Computed values

CdZn₃O₄ [P4̄m2] / HSE06@PBE / theoretical smallest direct gap 1.776 eV [lab value: CdZn3O4 (alloy, P63mc): band gap = 2.46 eV (film, near-band-edge luminescence)]